DFT results

| Crystal | Space group | System | Method | Remark | Result | expt. |
|---|---|---|---|---|---|---|
| ordered HfS0.25Se1.75 | P3m1 | neutral V_Se (site 2 of 7), 36-atom cell, μi = μi(pure element) | r²SCAN+D3(BJ) | - | formation energy E_f 4.2 eV | - |
| AgS4YZr | Imma | Se_S (next to 1 Ag, 2 Y and 1 Zr), 1 out of 16 | DFT-r2SCAN | - | energy of substitution 0.4 eV | - |
| ordered InAs0.5Sb0.5 | Pmc21 | (110) face, 7.7-Å-thick slab | HSEsol | - | computed band gap Eg 1.3 eV | InAs0.5Sb0.5 (alloy, zinc blende, F-43m): band gap 0.11 eV (film, 5 K, magneto-infrared transmission) |
| CuGeTi | I4/mmm | Ga_Ge, 1 out of 18 | DFT (LDA) | - | near-Fermi-level density of states (DOS, window half-width ≈ 0.4 eV) 0.459 states/eV per atom | - |
| Co4Ni | Immm | (010) face, 5.2-Å-thick slab | DFT-PBEsol | - | near-Fermi-level density of states (DOS, window half-width ≈ 0.2 eV) 1.434 states/eV per atom; spin polarization ratio near the Fermi energy -77.37 %; max. atomic spin moment ms 1.880 μ_B | - |
| Al2GaP3 | P31m | (10-10) face, 17.3-Å-thick slab | optB88-vdW | - | EA 4.1 eV | - |
| HfN6Y5 | C2/m | - | DFT-PBEsol | - | θD from elastic constants 609.5 K | - |
| Cd3Se4Sn | P4/mmm | neutral Se_Cd (site 1 of 2), simulation box of 32 atoms | HSE12 | - | near-Fermi-level density of states (DOS, window half-width ≈ 0.4 eV) 0.051 states/eV per atom | - |
| Ga3Pd | Cmcm | - | DFT-PBEsol | without LO-TO splitting | top zone-centre optical mode 232 cm-1 | - |
| Sc2ZnO4 | R3m | S substituting for O (site 2 of 4), 1 in 16 | DFT-r2SCAN | - | energy of substitution 3.6 eV | - |
| F2I2O6Sn | P21 | two-dimensional (2D) nanosheet, layer count 2 | CHGNet 0.3.0+D3(BJ) (machine-learned potential) | - | cleavage energy 0.3 J/m2 | - |
| LaRu2GeSi | I4mm | (100) surface, 8.5 Å film | DFT-r2SCAN | - | near-Fermi-level density of states (DOS, window half-width ≈ 0.2 eV) 0.764 states/eV per atom | - |
| Cu3Ga4GeSr2 | P-4m2 | Sn_Ge, 1 out of 4 | DFT (LDA) | doubtful: it includes the strain energy of another functional's geometry | energy of substitution 0.1 eV | - |
| wolframite-type NbO4Sc | P2/c | vanadium-on-niobium substitution, 12.5% V doping | DD-PBE0 | - | computed largest spacing between adjacent energy levels near the Fermi level 4.622 eV; computed gap between the highest occupied and lowest unoccupied levels 4.622 eV | undoped NbO4Sc (monoclinic wolframite-type, P2/c): band gap 4.8 eV (powder, UV-vis diffuse reflectance) |
| Mg2Ru4ScZr5 | I4/mmm | - | rMS-RPBEl | doubtful: it includes the strain energy of another functional's geometry | energy relative to the composition-weighted average of MgSc3Ru2 and MgZr3Ru2 in their P4/mmm forms 0.620 meV/atom | - |
| CuGa2Ti6 | P-62m | (10-10) face, 12.6-Å-thick slab | PET-MAD-S 1.6 (machine-learned potential) | - | γ_surf 2.2 J/m2 | - |
| Al3Ir2NiY3 | P-62m | - | DFT-PBEsol | - | bulk modulus 122 GPa | - |
| CuAl2-type Ta2Ni | I4/mcm | - | BLYP | - | computed band gap Eg 0.0 eV | band gap 0 eV (C16, a metal, no gap) |
| WTi2SiC4 | P3m1 | (11-20) surface, 8.1 Å film | r²SCAN+rVV10+SOC | doubtful: it includes the strain energy of another functional's geometry | γ_surf 2.2 J/m2 | - |
| Ca3Ge2In3Pd | P-62m | (10-10) face, 6.3-Å-thick slab | GAM | - | near-Fermi-level density of states (DOS, window half-width ≈ 0.2 eV) 0.918 states/eV per atom | - |
| InSe6TlZn3 | R3 | - | BEEF-vdW | - | E_f -0.5 eV/atom | - |
| CdNiF4 | Cmmm | (100) surface, 10.4 Å film | DFT-r2SCAN | - | γ_surf 0.7 J/m2 | - |
| Ir4NiRh4 | I4/mmm | (110) face, 11.3-Å-thick slab | DFT (LDA) | doubtful: it includes the strain energy of another functional's geometry | γ_surf 3.3 J/m2 | - |
| Pb5S2SnTe4 | Pm | neutral Pb_Te (site 3 of 4), 24-atom cell, μi = μi(pure element) | SevenNet-0 (machine-learned potential) | - | formation energy E_f 1.4 eV | - |
| Co8TaTi3 | R3m | neutral V_Co (site 2 of 4), simulation box of 36 atoms | DFT-r2SCAN | doubtful | mean outward displacement of first-shell atoms from the defect site -0.085 Å; maximum host-atom displacement Δr_max 0.104 Å | - |
| Mg2O8TeW | P2 | - | DFT-PBEsol | - | energy relative to the composition-weighted average of MgWO4 and MgTeO4 in their P2/c forms -3.079 meV/atom | - |
| Ag3Pd5 | Fmmm | (110) face, 9.1-Å-thick slab | EAM (force field) | - | γ_surf 1.3 J/m2 | - |
| IrMg4Rh3 | R-3m | (10-10) face, 5.0-Å-thick slab | DFT-PBEsol | - | γ_surf 1.8 J/m2 | - |
| PtSnU | P-62m | (10-10) face, 6.3-Å-thick slab | MACE-MPA-0 (machine-learned potential) | - | γ_surf 1.2 J/m2 | - |
| AgAu4Ga2La | R-3m | (11-20) face, 11.1-Å-thick slab | DFT-r2SCAN | doubtful | near-Fermi-level density of states (DOS, window half-width ≈ 0.2 eV) 0.405 states/eV per atom | - |
| B4Co4Fe3Ni | Cm | Mn_Fe (next to 4 B, 5 Co, 3 Fe and 3 Ni), 1 out of 9 | r²SCAN+rVV10 | - | near-Fermi-level density of states (DOS, window half-width ≈ 0.4 eV) 0.498 states/eV per atom; spin polarization ratio near the Fermi energy -49.75 %; M_tot per cell 39.53 μ_B; max. atomic spin moment ms 2.993 μ_B | - |
| Ba2LaO6Ta | R-3 | Se_O, 1 out of 18 | optB86b-vdW | doubtful: it includes the strain energy of another functional's geometry | energy of substitution 3.8 eV | - |